| compound | space group | case | observed | functional | remark | result |
|---|---|---|---|---|---|---|
| Ca2RuGa3 | #194 | (10-10) slab, film 4.7 angstroms in thickness | - | DFT-HSE06 | doubtful: it includes the strain energy of another functional's geometry | surface energy 0.9 J/m2 |
| Rb2LiTiCl6 | #164 | neutral point defect Rb_i, 30 atoms/cell | - | LC-ωPBE | - | calculated gap between filled and empty levels 1.134 eV; net spin moment of the cell 4 μB; largest spin moment on one atom 1.233 μB |
| GaBN2 | #156 | (11-20) slab, film 8.6 angstroms in thickness | - | DFT-PBEsol | - | surface energy 0.6 J/m2 |
| ordered In0.875Al0.125P | #42 | neutral point defect V_In (site 3 of 3), 32 atoms/cell | - | DFT-r2SCAN | - | mean outward shift of the defect site's first shell of neighbours -0.217 Å; largest shift of a host atom 0.247 Å |
| CdGa2SnAs4 | #121 | point defect Bi_Sn, 1-in-5 replacement | - | DFT-r2SCAN | doubtful | net spin moment of the cell 0.250 μB; largest spin moment on one atom 0.032 μB |
| CaIn2Te2S2 | #5 | - | - | DFT-r2SCAN | - | formation energy -0.9 eV/atom |
| Ba2MgAu6Al | #166 | - | - | PBEsol+SOC | - | density of states within about 0.4 eV of the Fermi level 0.413 states/eV per atom |
| Fe5O8 | #12 | - | - | DFT-PBEsol | - | formation energy -1.3 eV/atom |
| In5S7 | #12 | (110) slab, film 10.8 angstroms in thickness | - | DFT-r2SCAN | - | mean distance to the nearest neighbour 2.502 Å; distance between the film's outermost nuclei 9.937 Å; shortest distance between two atoms 2.387 Å |
| CaAg4Zn2 | #139 | - | - | DFT-PBEsol | without LO-TO splitting | highest zone-center phonon frequency 198 cm-1 |
| BaPtAuBiSb | #11 | - | - | DFT (LDA) | doubtful: it includes the strain energy of another functional's geometry | formation energy -0.7 eV/atom |
| NiHfAs2 | - | film, in (001) orientation,, thickness ≈ 13 Å, indices referred to the ordered cell, Sb substituted for the outermost As | - | DFT-HSE06 | - | density of states within about 0.2 eV of the Fermi level 0.282 states/eV per atom |
| Ta9Re2Si16 | C2 | middle pair | - | DFT-HSE06 | doubtful: it includes the strain energy of another functional's geometry | interaction energy of the pair (negative for attraction) -1.121 eV |
| epsilon-indium monoselenide | - | vanadium on the Se site (site 1 of 2), 1-in-16 replacement | - | rVV10 | doubtful | substitution energy 3.6 eV |
| high-pressure clinoenstatite (magnesium metasilicate) | #15 | point defect Sb_Si, 1-in-12 replacement | - | MS0 | - | net spin moment of the cell 1 μB; largest spin moment on one atom 0.220 μB |
| SrPb3 | #221 | - | SrPb3 (P4/mmm): volume 30.84 Å³/atom (diffraction) | PET-OMAD-S (machine-learned potential) | - | volume 30 Å³/atom |